First-principles data

crystal, symmetry, system, experiment, method, remark, result
NbMoS₂Se₂, "R3m, No. 160", -, -, r2SCAN+D3(BJ), -, density of states N(E) averaged over approximately E_F ± 0.2 eV 0.465 states/eV per atom
Al₆SbAs₅, "R3, No. 146", -, -, r2SCAN, -, K_0 72 GPa
BaScTi2O6, P4/mmm, -, -, rSCAN, -, density of states N(E) averaged over approximately E_F ± 0.2 eV 0.363 states/eV per atom; spin polarization near E_F 37.85 %; maximum atom-resolved spin moment 0.244 Bohr magnetons
V₃Pt₅, "P4/mmm, No. 123", -, -, PBEsol+DMFT, -, long-time d-shell moment in the paramagnet (maximum over sites) 0.365 Bohr magnetons; max. d-shell μ_inst 1.934 Bohr magnetons; mass enhancement m*/m 1.295
anti-CdCl2-type Cs2O, R-3m, -1.5% biaxial strain in the (0001) plane, -, LDA, -, "relative permittivity ε_r (electronic contribution, averaged over directions) 4.830; zero-frequency electronic refractive index (directional average) 2.198; lowest zone-centre optic mode frequency (negative when imaginary) 54.81 1/cm"
FeNi₃, "I4/mmm, No. 139", -, FeNi3 (Pm-3m): saturation moment per atom 1.183 μB (magnetic induction), HSEsol, -, magnetic moment 1.37 μ_B/atom
Ti2Co3Al2, R3m, -, -, r2SCAN, -, density of states N(E) averaged over approximately E_F ± 0.2 eV 0.751 states/eV per atom; maximum atom-resolved spin moment 1.518 Bohr magnetons
MgBeSnPbAs₄, "P1, No. 1", -, -, TM, doubtful: it includes the strain energy of another functional's geometry, ΔH_f -0.11 eV atom⁻¹
U₃O₈, "P3̄1m, No. 162", under +1.8% shear between [11̄00] and [112̄0], -, PBEsol, -, maximum atom-resolved spin moment 0.756 Bohr magnetons; strain energy per atom 0.992 meV per atom; σ_shear 1.330 GPa
Sr₃RuFe₂O₉, "P3̄m1, No. 164", under biaxial strain of +0.5% in the (112̄0) plane, -, PBEsol, -, density of states N(E) averaged over approximately E_F ± 0.4 eV 0.393 states/eV per atom; spin polarization near E_F 24.78 %; maximum atom-resolved spin moment 2.796 Bohr magnetons; strain energy per atom 0.485 meV per atom; mean in-plane normal stress in the tension-positive convention 1.563 GPa
MnRhCoGe, F-43m, +2% uniaxial strain along [111], -, PBEsol, -, volume 12.6 Å^3/atom
Co4Al3Ge, Pmmm, -1% uniaxial strain along [001], -, PET-OMat-S (machine-learned potential), -, volume 11.7 Å^3/atom
WFeIr₂, "P4/mmm, No. 123", in the unit cell of NbFeIr₂, -, HSE06, doubtful, isotropic shear modulus μ (Hill approximation) 139.5 GPa; Young's modulus (Voigt–Reuss–Hill average) 354.1 GPa; c11 366.0 GPa; c12 166.0 GPa; c13 202.0 GPa; c33 459.4 GPa
La₃RhIn₃Sn₂, "P6̄2m, No. 189", -, -, PET-MAD-S 1.6 (machine-learned potential), -, isotropic shear modulus μ (Hill approximation) 26.95 GPa; Young's modulus (Voigt–Reuss–Hill average) 69.31 GPa; c11 82.88 GPa; c12 38.24 GPa; c13 39.39 GPa; c33 86.02 GPa
C₇H₄BrNS, "P2₁, No. 4", 1.5 GPa, -, HSE06+D3, -, computed minimum direct band gap 3.247 eV; directionally averaged hole effective mass (harmonic mean) 2.757 m_e
WRu₄Co₃, "Cmm2, No. 35", 1.5 GPa, -, r2SCAN, -, computed VBM–CBM gap 0.00 eV